First-principles data

Compound; Space group; System; Theory; Remark; Result; expt.
Ti2Sn3O10; Cmmm; -; MACE-MPA-0 (machine-learned potential); -; volume 11.8 Å³ per atom; -
wurtzite HgS; -; -; mBJ; -; computed band gap 0.67 eV; HgS (P3121): band gap 2.0 eV (red form)
PdCo2Si6; P-3m1; -; MACE-MPA-0 (machine-learned potential); -; bulk modulus 175 GPa; -
Ta; Im-3m; -; LDA; -; volume 17.1 Å³ per atom; volume 18.01 Å³/atom (diffraction)
layered perovskite Cs3Sb2Br9; -; -1% uniaxial strain along [1-100]; MACE-MPA-0+D3(BJ) (machine-learned potential); -; volume 37.7 Å³ per atom; unstrained Cs3Sb2Br9 (P-3m1): volume 37.80 Å³/atom (diffraction)
SiO2; C222_1; -; LDA; -; computed smallest direct gap 5.507 eV; SiO2 (P42/mnm): optical gap 8.75 eV (single crystal, 290 K, optical absorption threshold)
Ba2TiSnO6; Pmm2; +1.5% biaxial strain in the (001) plane; RPBE; -; computed band gap 1.48 eV; -
ilmenite-type MgSnO3; R-3; at 2.5 GPa; r2SCAN; -; volume 11.1 Å³ per atom; -
Pb2TeS; R-3m; -; LDA; -; volume 28.8 Å³ per atom; -
HfMo2N3; P-3m1; -; SCAN; doubtful: it includes the strain energy of another functional's geometry; energy relative to the P-6m2 order -14.18 meV/atom; -
InFeO3; R3c; spins alternating (0001) planes; PBE+U; doubtful: it includes the strain energy of another functional's geometry; energy relative to the ferromagnetic start -1255 meV per Fe atom; -
ScN; P6_3/mmc; -; PBEsol; -; computed band gap 0.00 eV; ScN (Fm-3m): band gap 0.9 eV
LiCaTiH6; F-43m; -; HSE06; -; magnetic moment 0.11 μB per atom; -
NaCl-type LiI; -; -; MACE-MPA-0+D3(BJ) (machine-learned potential); -; volume 25.5 Å³ per atom; volume 27.00 Å³/atom (diffraction)
WMoS2Te2; Cm; -0.75% biaxial strain in the (100) plane; r2SCAN+D3(BJ); -; "longest distance from W to its first shell of neighbours 2.384 Å; strain normal to the (100) plane 0.511 %"; -
Y2TaNbO8; P-4m2; -1% biaxial strain in the (100) plane; PBEsol; -; volume 14.4 Å³ per atom; -
Zn2SSe; P3m1; -; HSE06@PBE; -; computed smallest direct gap 2.525 eV; -
TaW2MoP4; Cm; -0.8% biaxial strain in the (001) plane; PBEsol; -; "longest distance from W to its first shell of neighbours 2.473 Å; strain normal to the (001) plane 0.593 %"; -
PdNi7Si8; Cm; -; PBEsol; -; computed band gap 0.00 eV; -
As; Cmce; +1.5% uniaxial strain along [001]; PBE+D3(BJ); -; computed band gap 0.00 eV; unstrained As (Cmce): band gap 0.29 eV (quoted from a scanning tunnelling study)
Cu2CoSnSe4; Fmm2; -; WC; -; "density of states within about 0.4 eV of the Fermi level 0.500 states/eV per atom; largest spin moment on one atom 1.747 μB"; -
ScSbSeTe2; -; free-standing 2D crystal; MACE-MPA-0 (machine-learned potential); -; lowest optical phonon at the zone centre (negative if imaginary) 37.04 cm⁻¹; -
Co2Ni5; Immm; +2% uniaxial strain along [100], other dimensions held; MEAM (force field); -; "energy relative to the unstrained cell 4.279 meV/atom; uniaxial stress, positive in tension 6.055 GPa"; -
Ca4ZnO5; I4/mmm; -1.5% uniaxial strain along [001]; PBE; -; volume 13.4 Å³ per atom; -